PBEsol gives Sr2SnSe5 (space group P21212) a theoretical band gap of 0.86 eV.

B3LYP predicts that BaCrO₄ (space group Pnma) (using the r²SCAN-relaxed structure) has a theoretical band gap of 4.70 eV. In experiments on it, the optical gap is 2.63 eV (at an unstated temperature).

r2SCAN+rVV10 predicts that beta-Ge₃N₄ has a theoretical band gap of 2.69 eV.

vdW-DF2 gives antifluorite K₂O a theoretical band gap of 1.53 eV.

rVV10 gives bcc Cr a theoretical band gap of 0.00 eV. As measured, it has a band gap of 0 eV (bcc, a metal, no gap).

HLE17 predicts that rock salt NaF (using the r²SCAN-relaxed structure) has a theoretical band gap of 8.43 eV. Experimentally, NaF (Fm-3m) has a band gap of 12.0 eV (298 K, approximate value).

mBJ gives KSbSe₂ (space group P1̄) (after r2SCAN+rVV10 structural relaxation) a theoretical band gap of 1.93 eV.

HISS gives Sr₂Si₅N₈ (space group Pmn2₁) (using the r²SCAN-relaxed structure) a theoretical band gap of 5.10 eV. In experiments on it, the optical gap is 4.68 eV (at an unstated temperature, by diffuse reflection, on a powder).

evGW0 predicts that Tl4Ta2S11 (space group P-1) (on the r2SCAN+rVV10 structure) has a theoretical band gap of 2.62 eV.

an optimally tuned hybrid with spin-orbit coupling predicts that LuN (space group Fm-3m) (on the r2SCAN structure) has a theoretical band gap of 0.63 eV. Measurements on LuN (Fm-3m) find a band gap of 1.55 eV (rock-salt).

B3LYP gives SrB₆ (space group Pm3̄m) a theoretical band gap of 1.01 eV. Experimentally, it has a band gap of 1.0 eV (cubic hexaboride (CaB6 type), 20 K, ARPES).

PBEsol gives Er3Al5O12 (space group Ia-3d) (remark: 4f levels left out) a theoretical band gap of 4.71 eV.